{"compound": "CoCu", "space_group": "#25", "system": "-0.75% biaxial strain parallel to (001)", "method": "DFT (PBEsol)", "density of states within about 0.2 eV of the Fermi level [states/eV per atom]": 1.071, "spin polarisation near the Fermi level [%]": -68.67, "largest spin moment on one atom [μB]": 1.575, "energy relative to the unstrained cell [meV/atom]": 1.611, "mean in-plane stress, positive in tension [GPa]": -2.683}
{"compound": "Cu2PbSnS5", "space_group": "P3m1", "method": "DFT-LDA", "density of states within about 0.2 eV of the Fermi level [states/eV per atom]": 0.632}
{"compound": "ZrSi2C3", "space_group": "P3m1", "method": "vdW-DF2", "density of states within about 0.2 eV of the Fermi level [states/eV per atom]": 0.310}
{"compound": "WNb3", "space_group": "#123", "system": "-0.8% biaxial strain parallel to (100)", "method": "DFT (PBE)", "density of states within about 0.2 eV of the Fermi level [states/eV per atom]": 1.071}
{"compound": "orthorhombic PtSi", "method": "r²SCAN+rVV10", "density of states within about 0.2 eV of the Fermi level [states/eV per atom]": 0.215}
{"compound": "NbFeCoSi", "space_group": "F-43m", "system": "+3% uniaxial strain along [110]", "method": "rSCAN", "density of states within about 0.2 eV of the Fermi level [states/eV per atom]": 0.218, "mean Fermi velocity [10⁵ m/s]": 2.778, "spin polarisation near the Fermi level [%]": 95.99, "largest spin moment on one atom [μB]": 1.211}
{"compound": "SrSnBi2", "space_group": "I4/mmm", "system": "+1.6% uniaxial strain along [110]", "method": "DFT (PBEsol)", "density of states within about 0.2 eV of the Fermi level [states/eV per atom]": 0.593, "energy relative to the unstrained cell [meV/atom]": 0.897, "uniaxial stress, positive in tension [GPa]": 0.551}
{"compound": "NiPt", "space_group": "#166", "method": "DFT-LDA", "density of states within about 0.2 eV of the Fermi level [states/eV per atom]": 1.624, "mean Fermi velocity [10⁵ m/s]": 3.200, "spin polarisation near the Fermi level [%]": -55.22, "largest spin moment on one atom [μB]": 0.704, "measured": "Ni0.5Pt0.5 (alloy, Fm-3m): ordered moment 0.28 μB (for Ni, magnetic diffuse neutron scattering)"}
{"compound": "Ba2TiNbO6", "space_group": "#123", "method": "DFT (PBE)", "density of states within about 0.2 eV of the Fermi level [states/eV per atom]": 0.207}
{"compound": "AuCu3-type LaPd3", "method": "r²SCAN+SOC", "density of states within about 0.2 eV of the Fermi level [states/eV per atom]": 0.230, "mean Fermi velocity [10⁵ m/s]": 7.906, "shear modulus (Hill average) [GPa]": 48.06, "Young's modulus (Hill average) [GPa]": 127.0, "elastic constant C11 [GPa]": 179.2, "elastic constant C12 [GPa]": 88.53}
{"compound": "WC-type NbN", "method": "WC", "density of states within about 0.2 eV of the Fermi level [states/eV per atom]": 0.119}
{"compound": "Zr2NbN3", "space_group": "#164", "system": "+1.2% biaxial strain parallel to (11-20)", "method": "DFT (PBE)", "density of states within about 0.2 eV of the Fermi level [states/eV per atom]": 0.380, "energy relative to the unstrained cell [meV/atom]": 4.893, "mean in-plane stress, positive in tension [GPa]": 5.793}